Simulation summary

crystal & space group & case & lab value & method & remark & result \\
\hline
Os2BC3 & Fmm2 & - & - & DFT (r2SCAN) & - & heat of formation 0.5 eV per atom \\
ZrSnPtS6 & P-31c & - & - & SCAN+rVV10 & doubtful & conduction-band effective mass 1.22 m0 \\
Ni3CuSn3 & Cm & - & - & MACE-MPA-0 (machine-learned potential) & - & lowest Γ-point phonon frequency excluding acoustic modes (imaginary reported as negative) 58.17 1/cm \\
Co3AgAl4 & P3m1 & - & - & rVV10 & - & compression modulus 116 GPa \\
GeSc4STe6 & P-3m1 & - & - & rev-vdW-DF2 & - & heat of formation -1.1 eV per atom \\
N & C2221 & at 2 GPa & - & r²SCAN+D3(BJ) & - & median optical excitation energy 11.36 eV \\
BiFeO3 & R3c & - & ordered moment = 3.9 μB (for Fe, give or take 0.2, including the spin that spreads onto neighbouring oxygen, at 5 K, by inelastic neutron scattering, on a single crystal) & GAM & not the ground state & maximum local spin moment 3.967 μB \\
H4CuO2F2 & C2/m & - & - & LDA+U & - & magnetic moment per atom 0.1 μB/atom \\
Ag2NiCuAl6 & Amm2 & on the lattice of Ru2NiCuAl6 & - & DFT (PBEsol) & doubtful & D(E) averaged from about 0.2 eV below to about 0.2 eV above E_F 0.402 states/eV per atom \\
Nb7C2N5 & Immm & ε_biax = +2% in the (010) plane, all other strains zero & - & DFT (r2SCAN) & - & mean nearest-neighbour distance 2.202 Å; shortest N nearest-neighbour distance 2.199 Å; longest N–X distance (X = first-shell neighbor) 2.326 Å \\
AgSnGaF6 & P3 & -0.75% biaxial strain in the (0001) plane & - & r²SCAN+rVV10 & - & calculated E_g 4.1 eV \\
InBi & P-6m2 & uniaxially strained by -2% along [0001] & - & DFT (LDA) & - & calculated E_g 0.0 eV \\
Mg3NiAu2 & P4/mmm & - & - & DFT (LDA) & - & D(E) averaged from about 0.2 eV below to about 0.2 eV above E_F 0.350 states/eV per atom \\
Ba2MgSeO6 & Fm-3m & ε_biax = +2.4% in the (001) plane, all other strains zero & - & hybrid DFT (HSE06) & - & E_onset (α = 10 μm⁻¹) 4.541 eV; reflectance at 589 nm 11.43 %; refractive index at 589 nm 2.022; extinction coefficient κ (λ = 589 nm) 0.000; refractive index at 193 nm 2.136; extinction coefficient κ (λ = 193 nm) 0.019 \\
C6H6S6 & P21/c & - & - & optPBE-vdW & doubtful: it includes the strain energy of another functional's geometry & heat of formation 0.0 eV per atom \\
Sr2CdZnO2S2 & P3m1 & - & - & rVV10 & - & cell volume per atom 21 Å3/atom \\
YPdAu4 & Cmcm & - & - & DFT (r2SCAN) & - & theoretical density 14.66 g cm⁻³; mean nearest-neighbour distance 2.753 Å; lattice parameter a 5.589 Å; lattice constant b 16.59 Å; c lattice constant 4.803 Å; shortest Au–X distance (X any atom) 2.707 Å \\
Zr3TaGa2C2 & P-3m1 & - & - & DFT (r2SCAN) & - & heat of formation -0.8 eV per atom \\
Pb3MgS4 & P4/mmm & +3% (001) biaxial strain & - & optB86b-vdW & - & hole eff. mass (directional harmonic avg.) 0.148 m0 \\
Zr4Mo7Ge6 & Im-3m & - & - & MACE-MPA-0 (machine-learned potential) & - & elastic stiffness coefficient c11 111.4 GPa; elastic stiffness coefficient c12 193.8 GPa; elastic stiffness coefficient c44 42.29 GPa \\
MgZr2Pt4Zn & R3m & R3m order with 50% unlike pairs & - & DFT (r2SCAN) & - & calculated E_g 0.0 eV \\
Ru3Cu4 & R3m & - & - & DFT (PBEsol) & - & theoretical density 10.60 g cm⁻³; mean nearest-neighbour distance 2.554 Å; lattice parameter a 2.619 Å; c lattice constant 44.10 Å; avg. NN distance at the Ru site (12 neighbors) 2.615 Å \\
La3Pt2CuIn3 & P-62m & +3% shear strain between [0001] and [1-100] & - & GAM & - & calculated E_g 0.0 eV \\
Cd4HgTe2Se3 & Cm & ε_biax = +3% in the (100) plane, all other strains zero & - & DFT (r2SCAN) & - & strain energy 16.37 meV atom⁻¹; mean biaxial stress (tension positive) 2.757 GPa \\